compound, space group, case, method, remark, result, lab value
Cs3Bi2I6Cl3, P-3m1, -, HSE06, -, formation energy -1.2 eV per atom, -
C15 ZrCr2, -, -, vdW-DF3-opt2, -, spin moment of Cr 0.00 μB, -
Na7Co2O6 (sodium cobalt oxide), C2/c, -, r2SCAN+U, -, net magnetic moment 0.1 μB per atom, -
rock salt calcium selenide, Fm-3m, -, optB88-vdW, -, elastic constant C33 118 GPa; elastic constant C44 28.0 GPa; elastic constant C66 28.0 GPa, -
arsenic triiodide, R-3, -, PBE+D3, it relaxed far from the starting structure, formation energy -0.2 eV per atom, formation enthalpy = -57 kJ/mol (298 K)
B2 HfRu, Pm-3m, -, r2SCANh, -, volume 17 Å³ per atom, volume = 16.77 Å³/atom (diffraction)
B1 sodium iodide, -, cell and ions relaxed in r2SCAN+rVV10, G₀W₀@r2SCAN, -, calculated band gap 6.2 eV, band gap = 5.9 eV (at an uncertain temperature)
inverse spinel NiFe2O4, Imma, -, B3LYP, "in the model cell's axes, which needn't be the real crystal's", elastic constant C11 309 GPa; elastic constant C12 115 GPa; elastic constant C13 140 GPa; elastic constant C33 267 GPa; elastic constant C44 88.4 GPa; elastic constant C66 63.2 GPa, -
ZrSeS, P3m1, -, r2SCAN, -, volume 25 Å³ per atom, -
rock-salt TmTe, Fm-3m, 4f electrons in the valence, r2SCANh, -, formation energy -1.8 eV per atom, -
m-lanthanum vanadate, -, -, revPBE, the highest polar mode's, TO phonon at Γ 838 cm⁻¹, -
Ag, Fm-3m, -, HSEsol, -, isotropic shear modulus 32.5 GPa; isotropic Young's modulus 88.7 GPa; isotropic Poisson's ratio 0.364; elastic constant C11 130 GPa; elastic constant C12 97.8 GPa; elastic constant C13 97.8 GPa, "shear modulus = 29 GPa (fcc), Young's modulus = 75.8 GPa (fcc), Poisson's ratio = 0.37 (fcc), C11 = 120 GPa (fcc, single crystal, 298 K), C12 = 93.4 GPa (single crystal, 293 K)"
zabuyelite (Li2CO3), C2/c, -, "PET-OMat (a learned potential that was trained on PBE), at its own relaxed structure and not DFT's", -, formation energy -1.9 eV per atom, formation enthalpy = -1200 kJ/mol (thermochemical compilation)
BaSO4, Pnma, -, revPBE+D3, -, static dielectric constant 13, "static permittivity = 7.3 (barite, powder, mineral filler grade)"
iron oxychloride, Pmmn, -, rVV10, -, spin moment of Fe 3.33 μB, -
wurtzite ZnO, P63mc, -, HSE06+D3, -, electronic permittivity 3.72, electronic permittivity = 3.72
γ-copper(I) bromide, F-43m, at the r²SCAN equilibrium geometry, an optimally tuned hybrid with spin-orbit coupling, -, calculated band gap 2.9 eV, "band gap = 2.91 eV (zinc blende, 300 K)"
cubic Cs2KMnF6, -, -, r2SCAN+D3, "in the listed cell's axes, as a mean over any domains of the calculated I4/mmm structure", elastic constant C11 77.4 GPa; elastic constant C12 23.2 GPa; elastic constant C13 23.2 GPa; elastic constant C33 77.4 GPa; elastic constant C44 15.7 GPa; elastic constant C66 15.7 GPa, -
Ag2PdO2 (silver palladium oxide), Immm, -, r2SCAN, -, cohesive energy 3.41 eV per atom, -
Cs2AgBiCl6 double perovskite, Fm-3m, -, B3LYP, -, lattice constant a 11.095 Å, a = 10.777 Å (double perovskite)
rock-salt RbCl, Fm-3m, -, HSE06, -, formation energy -2.1 eV per atom, formation enthalpy = -435.4 kJ/mol (298 K)
perovskite yttrium orthoferrite, -, -, r2SCAN, the highest polar mode's, TO phonon at Γ 545 cm⁻¹, -
zircon-type gadolinium vanadate, -, -, optB86b-vdW, -, spin moment of Gd 6.82 μB, -
Ba3NiTa2O9, P-3m1, -, BLYP, -, lattice constant a 5.870 Å; lattice constant c 7.224 Å, "a = 5.755, c = 7.075 Å (1:2 ordered hexagonal perovskite)"
rock salt strontium telluride, -, -, SCAN, -, lattice constant a 6.671 Å, a = 6.65 Å (rock salt)
KTaO3, Pm-3m, -, r2SCAN+D3, -, isotropic shear modulus 137 GPa; isotropic Young's modulus 339 GPa; isotropic Poisson's ratio 0.234; elastic constant C11 473 GPa; elastic constant C12 82.8 GPa; elastic constant C13 82.8 GPa, "shear modulus = 124 GPa, Young's modulus = 316 GPa, Poisson's ratio = 0.27, C11 = 393.6 GPa, C12 = 103 GPa (cubic, single crystal, 298 K)"
HoIr, Pm-3m, -, HSE06+D3, -, formation energy -1.0 eV per atom, "formation enthalpy = -161 kJ/mol (298 K, high temperature calorimetry)"
hexagonal tungsten carbide, -, -, vdW-DF-cx, -, elastic constant C33 974 GPa; elastic constant C44 317 GPa; elastic constant C66 241 GPa, "C33 = 972 GPa (single crystal), C44 = 328 GPa (single crystal, ultrasonic pulse-echo)"
pyrite-type ruthenium disulfide, -, -, r2SCAN+rVV10, -, volume 15 Å³ per atom, volume = 14.72 Å³/atom (diffraction)
B1 rubidium iodide, -, -, "MACE-MPA-0 (a learned potential that was trained on PBE), at its own relaxed structure and not DFT's", -, volume 52 Å³ per atom, volume = 49.21 Å³/atom (diffraction)
Ga4SnSe7 (gallium tin selenide), Pc, -, PBE0, -, lattice constant a 7.659 Å; lattice constant b 6.769 Å; lattice constant c 13.198 Å; cell angle β 106.16 degrees, "a = 7.577, b = 6.666, c = 13.023 Å (293 K, X-ray diffraction, on the paper's own axes)"
hübnerite (manganese tungstate), -, r2SCAN+D3 geometry, HSE06, on the structure from r²SCAN+D3, electronic permittivity 4.98, "electronic permittivity = 5.59 (monoclinic wolframite-type, single crystal, along a, 10 K, polarized infrared reflectivity)"